Calculated properties

Formula	Space group	System	lab value	Method	Remark	Result
TiPd₃	I4/mmm	-	TiPd3 (P63/mmc): formation enthalpy = -260 kJ/mol	r2SCAN	-	energy of formation -0.6 eV per atom
double perovskite Sr₂ZnTeO₆	I4/m	-	Sr2ZnTeO6 (C2/m): band gap = 4.14 eV (powder, 298 K, diffuse reflectance)	r2SCAN	-	computed band gap 2.4 eV
RbSc₅Te₈	C2/m	-	-	r2SCAN+rVV10	-	hole mass in the heaviest direction 1.14 mₑ; holes' distance to the next band at their edge 0.10 eV; electrons' least distance to the next band, among the states near their edge 0.22 eV; holes' least distance to the next band, among the states near their edge 0.01 eV; complexity factor of the electrons 3.7
HgBeCl₄	P4₂/m	-	-	r2SCAN+rVV10	-	highest vibration at Γ, without the longitudinal shift 688 cm⁻¹; strongest Raman line between 120 and 400 cm⁻¹ 337 cm⁻¹; scattering efficiency of the strongest Raman line between 120 and 400 cm⁻¹ 182.8 10⁻⁹ per cm and steradian; scattering efficiency of all the Raman lines between 120 and 400 cm⁻¹, longitudinal ones aside 340.8 10⁻⁹ per cm and steradian; share of the strongest Raman line between 120 and 400 cm⁻¹ in the spectrum's area 19 %
CdSn₉Sb₂O₂₄	P2	-	-	r2SCAN	or more	hole mass in the heaviest direction 50 mₑ
CaPdGeSi₂	I4mm	-	-	r2SCAN with the coupling to phonons	-	Sommerfeld coefficient γ in r2SCAN 6.16 mJ/(mol K²)
Rb₂NbVO₆	C2/m	-	-	PBEsol	-	net moment 0.0 μB per atom
CaWN₃	P1	-	-	at 0 K, r2SCAN	-	largest clamped Pockels coefficient r 33.04 pm/V; largest clamped n³r 909.2 pm/V; clamped n³r over the permittivity along the field in the best direction 38.27 pm/V
TlAlO₂	Pna2₁	-	-	r2SCAN	-	energy of formation -2.3 eV per atom
VSbO₄	Cc	-	-	r2SCAN	without LO-TO splitting	top optical phonon 936 cm⁻¹
Hf₂TiC₂Cl₂	R-3m	-	-	r2SCAN+rVV10, from the optical spectrum	-	plasma energy of the free electrons 3.35 eV
CaZn4Ga2Ge2	P4/mmm	-	-	r2SCAN	-	share of sunlight that a flat surface absorbs 28 %; plasmonic quality −ε1/ε2 at 633 nm 0.42; reflectance at 633 nm 66 %; transmittance of daylight through a film 10 nm thick 14 %
Ti₂TaO	R-3m	-	-	PBEsol	-	logarithmic mean energy of the phonons that couple 17.0 meV; London penetration depth without defects 63 nm; coherence length without defects 287 nm; spread of the superconducting gap over the Fermi surface 38 %; product of λ and the phonons' mean square energy 367 meV²
LuBO₃	R3	-	-	r2SCAN	-	computed band gap 4.8 eV
CaY₃ScSi₃	P-6c2	-	-	r2SCAN	-	volume 24 Å³ per atom
LuPtZn	Pnma	wavelength: 633, thickness: 10	-	PBEsol	-	least plasma energy over polarisations 3.16 eV; ratio of the second-greatest to the greatest of the three principal plasma energies 0.88; reflectance at 633 nm 55 %; plasmonic quality −ε1/ε2 at 633 nm 0.22; lightness L* 78; redness a* 0.00